First-principles data

* MgZnSSe in #9: PET-OMAD-S (machine-learned potential) volume 22.5 Å³ per atom
* Y2Fe4SnSi3 in #38: PET-OMat-S (machine-learned potential) energy of formation -0.50 eV per atom
* NbMoGe4 in #12: HSE03 computed band gap 0.00 eV
* Cu2PbSTeSe in #4: PET-MAD-S 1.6 (machine-learned potential) energy of formation -0.25 eV per atom
* Ta3MoC4 in Pmmm: PBEsol (remark: without LO-TO splitting) top optical phonon 692 cm⁻¹
* Zn2Pb2Bi3As in C2: PBEsol elastic Debye temperature 136.9 K
* KRhF6 in #148, at 5 GPa: PBEsol net moment 0.25 μB per atom
* InHCl in I4/mmm, at 4 GPa: HSE06 computed smallest direct gap 3.196 eV
* Au3Ag in #69: optB88-vdW density of states within about 0.4 eV of the Fermi level 0.286 states/eV per atom
* Ru2B in #58: OFR2 energy of formation 0.01 eV per atom
* Rh3Zn2Sb in #164: PET-OMat-S (machine-learned potential) lowest optical phonon at the zone centre (negative if imaginary) 103.1 cm⁻¹
* CaInVF6 in #149, -0.75% uniaxial strain along [0001]: WC net moment 0.22 μB per atom
* CaPd5Si in #123: PBEsol density of states within about 0.2 eV of the Fermi level 0.336 states/eV per atom, shear modulus (Hill average) 49.73 GPa, Young's modulus (Hill average) 133.4 GPa, elastic constant C11 190.5 GPa, elastic constant C12 131.4 GPa, elastic constant C13 105.7 GPa
* Ti8Fe2ZnCd in #139: r²SCAN density 5.960 g/cm³, mean distance to the nearest neighbour 2.698 Å, lattice constant a 4.180 Å, lattice constant c 21.45 Å, mean distance from Zn to its 12 nearest neighbours 2.918 Å, mean distance from Cd to its 12 nearest neighbours 2.918 Å
* BaAg2PtSi in I4mm: PBEsol density of states within about 0.2 eV of the Fermi level 0.516 states/eV per atom, Drude plasma energy (mean over directions) 4.396 eV, Drude plasma energy (in the basal plane) 4.369 eV, Drude plasma energy (along c) 4.447 eV, resistivity times mean free path, ρλ (mean over directions) 14.66 10⁻¹⁶ Ω m², resistivity times mean free path, ρλ (in the basal plane) 14.57 10⁻¹⁶ Ω m²
* ScIn2Al in #119: PBEsol density of states within about 0.2 eV of the Fermi level 0.571 states/eV per atom, mean Fermi velocity 6.346 10⁵ m/s, shear modulus (Hill average) 46.81 GPa, Young's modulus (Hill average) 115.9 GPa, elastic constant C11 127.0 GPa, elastic constant C12 58.66 GPa
* KTlSn2Br6 in #146: AM05 computed band gap 2.32 eV
* SrNiRuSi2 in F222: r²SCAN density of states within about 0.4 eV of the Fermi level 0.387 states/eV per atom, highest zone-centre vibration of the computed cell 420.9 cm⁻¹
* In3Al2N4Sb in R3m: HSE06 computed band gap 0.00 eV
* ordered Ge0.25Si0.75 in #187, -3% biaxial strain in the (0001) plane, other dimensions held: PET-MAD-S 1.6 (machine-learned potential) energy relative to the unstrained cell 26.86 meV/atom, mean in-plane stress, positive in tension -7.399 GPa
* Bi2Sb2S3 in #166: r2SCAN+D3(BJ) lowest optical phonon at the zone centre (negative if imaginary) 27.49 cm⁻¹
* Au2SnSb in #166, -0.75% biaxial strain in the (11-20) plane: HSE06 (remark: without LO-TO splitting) top optical phonon 123 cm⁻¹
* HgSe (mercuric selenide) in #62, -1.5% biaxial strain in the (100) plane: rVV10 (remark: without LO-TO splitting) top optical phonon 184 cm⁻¹ [experimental value: unstrained HgSe (F-43m): highest zone-centre phonon = 132 cm⁻¹ (far-infrared reflectivity)]
* WPt2SSe5 in P3m1: rVV10 density of states within about 0.2 eV of the Fermi level 0.194 states/eV per atom, shear modulus (Hill average) 26.27 GPa, Young's modulus (Hill average) 66.25 GPa, elastic constant C11 137.2 GPa, elastic constant C12 41.18 GPa, elastic constant C13 27.87 GPa